DFT results

BaHSI (space group P63mc), neutral H vacancy, 32-atom cell by LMBJ → net spin moment of the cell 1 μB
InCu3O2 (space group Cmce), (110) surface, 6.9 Å film by DFT-HSE06 → calculated band gap 1.05 eV
K<sub>3</sub>H<sub>2</sub>GeNO<sub>3</sub> (space group P-1, triclinic) by r2SCANh → calculated widest gap near the Fermi level 4.687 eV, calculated gap between filled and empty levels 4.687 eV
(110) cubic intermetallic V2MoCr surface (space group Fm-3m, #225), film thickness 12.6 Å by DFT-r2SCAN → mean distance to the nearest neighbour 2.522 Å, distance between the film's outermost nuclei 10.59 Å, shortest distance between two atoms 2.470 Å
gallium nitride, vanadium at the gallium position, substituted fraction x = 1/24 by DFT-r2SCAN (remark: doubtful: two programs disagree under PBEsol) → largest spin moment on one atom 1.583 μB
InScLaMg (space group F-43m, cubic), neutral oxygen in an interstitial position (O<sub>i</sub>), calculated in a cell of 32 atoms by DFT-r2SCAN → density of states within about 0.4 eV of the Fermi level 0.665 states/eV per atom
Cu<sub>7</sub>Au<sub>5</sub> (space group C2/m, monoclinic), neutral vacancy on the gold sublattice (VAu) (next to 2 Au and 10 Cu), 36-site supercell, μ_Au at the Au-rich limit by SevenNet-l3i5 (machine-learned potential) → formation energy 1.12 eV
ZnAgSc<sub>4</sub> (110) (space group P4/mmm, tetragonal), 4.6 Å thick film by DFT-r2SCAN → surface energy 1.13 J/m²
K<sub>2</sub>TeI<sub>3</sub>Br (space group Fmm2, orthorhombic) by DFT-HSE06 → shear modulus (Hill average) 3.75 GPa, Young's modulus (Hill average) 9.73 GPa, energy of mixing from K2TeI4 and K2TeBr4 in the I4/mmm structure 5.307 meV/atom, Poisson's ratio (Hill average) 0.295, longitudinal speed of sound in a polycrystal 1.901 km/s, transverse speed of sound in a polycrystal 1.024 km/s
K<sub>6</sub>O<sub>2</sub>Se (space group P-31m, trigonal) by vdW-DF2 (remark: doubtful: it includes the strain energy of another functional's geometry) → formation energy -1.29 eV per atom
BaSbO<sub>3</sub> (space group C2/m, monoclinic) by DFT (LDA) → highest zone-centre vibration of the computed cell 555.0 cm⁻¹
InCoRhSc (space group F-43m, cubic), neutral vacancy on the cobalt sublattice (VCo), 32 atoms per supercell, pure elements as reference by DFT-r2SCAN → formation energy 0.16 eV
TaTlSe<sub>3</sub> (001) (space group Pnma, orthorhombic), 7.4 Å thick film by AM05 (remark: doubtful: it includes the strain energy of another functional's geometry) → surface energy 0.08 J/m²
FeMnBaAs<sub>2</sub> (space group I-4m2, tetragonal), cadmium at the manganese position (CdMn), substituted fraction x = 1/5 by DFT-r2SCAN (remark: doubtful) → substitution energy 0.53 eV
MoAl<sub>2</sub>O<sub>6</sub> (001) (space group P4<sub>2</sub>/mnm, tetragonal), 4.3 Å thick film by DFT-r2SCAN → calculated band gap 2.00 eV
Rb4Hg2O (space group C2/m), (010) surface, 4.2 Å film by r2SCAN+D3(BJ)-ATM → density of states within about 0.2 eV of the Fermi level 0.635 states/eV per atom
SrP3 (space group C2/m), Pb substituting for P (site 4 of 4), 1 in 24 by DFT-PBEsol → calculated gap between filled and empty levels 0.000 eV
TlKS (space group P2<sub>1</sub>/m, monoclinic), neutral antisite thallium on the potassium sublattice (TlK), 36 atoms per supercell, pure elements as reference by DFT-r2SCAN → formation energy 1.49 eV
neptunium monosulfide (space group Pm-3m, cubic) by DFT-PBEsol → lattice constant a 3.337 Å
Zr<sub>3</sub>Se<sub>2</sub>Te<sub>4</sub> (space group P-3m1, trigonal) by MGGAC → density of states within about 0.4 eV of the Fermi level 0.211 states/eV per atom
SnPb<sub>2</sub>SeTe<sub>2</sub> (11-20) (space group P3m1, trigonal), 8.9 Å thick film by DFT-r2SCAN → electron affinity 3.65 eV
Cs4IrO4 (space group C2/m), (010) surface, 13.3 Å film by DFT-PBEsol → surface energy 0.44 J/m²
double perovskite WNiCa<sub>2</sub>O<sub>6</sub> by DD-r2SCANH → calculated widest gap near the Fermi level 4.340 eV, calculated gap between filled and empty levels 4.340 eV, largest spin moment on one atom 1.764 μB [measured: ordered moment = 1.94 μB (for Ni, 10 K, neutron powder diffraction)]
SnPdLu (space group P31m, trigonal), neutral lutetium self-interstitial (Lu<sub>i</sub>), calculated in a cell of 27 atoms by HSE03 → density of states within about 0.4 eV of the Fermi level 0.326 states/eV per atom